ordered InSe0.5S0.5, freestanding sheet, in-plane εxx = εyy = -1.5% / RPBE / theoretical smallest direct gap: 2.247 eV
ordered Sn0.75Si0.25O2 (space group Cmmm) / GW (G0W0 from PBEsol) / theoretical smallest direct gap: 2.983 eV
Mg2ZnO3 (space group Immm), (010) plane strained biaxially by +1% / HSE06@PBE / theoretical smallest direct gap: 4.796 eV
cubic perovskite BaZrO3, (001) plane strained biaxially by +0.75% / PBE0 / theoretical smallest direct gap: 5.658 eV [experiment: unstrained BaZrO3 (cubic perovskite, Pm-3m): smallest direct gap = 4.89 eV (UV-visible transmittance)]
ordered Si0.875Ge0.125 (space group P-43m), (001) plane strained biaxially by -1.2% / GW (G0W0 from PBE) / theoretical smallest direct gap: 0.759 eV
InP, (001) plane strained biaxially by -3% / PBE+D3(BJ) / theoretical smallest direct gap: 0.584 eV [experiment: unstrained InP (zinc blende, F-43m): band gap = 1.34 eV (300 K)]
ordered ZnS0.5Se0.5 (space group P3m1), -1% [0001] uniaxial strain / HSE06@PBE / theoretical smallest direct gap: 2.557 eV
Na3GaF6 (space group Fm-3m) / AM05 / theoretical smallest direct gap: 5.666 eV